MgNb2Se4 in C2/m, No. 12 by r2SCAN → bulk modulus 74 GPa
LaYCu4 in Immm, No. 71 by r2SCAN → bulk modulus 80 GPa
NiPdCu4 in P4/mmm by r2SCAN → bulk modulus 177 GPa
Ti3N in P6_322, No. 182 by r2SCAN → bulk modulus 169 GPa
Ba2Ag4InGa3 in P-4m2, No. 115 by r2SCAN → bulk modulus 54 GPa
TaNb in Pm-3m, No. 221 by r2SCAN → bulk modulus 189 GPa
Y6PdAs2Se3 in C2/m by r2SCAN → bulk modulus 77 GPa
Y4MgZn3 in Pmmm, No. 47 by r2SCAN → bulk modulus 58 GPa
orthorhombic manganese monophosphide by r2SCAN → bulk modulus 106 GPa [measured: bulk modulus 116 GPa (MnP-type orthorhombic, high-pressure diffraction)]
BaAg3As2 in C2/m by r2SCAN → bulk modulus 63 GPa
Sc4Rh2Ag in R-3m, No. 166 by r2SCAN → bulk modulus 105 GPa
Cu2HgSnTe2Se2 in C2, No. 5 by r2SCAN+rVV10 → bulk modulus 57 GPa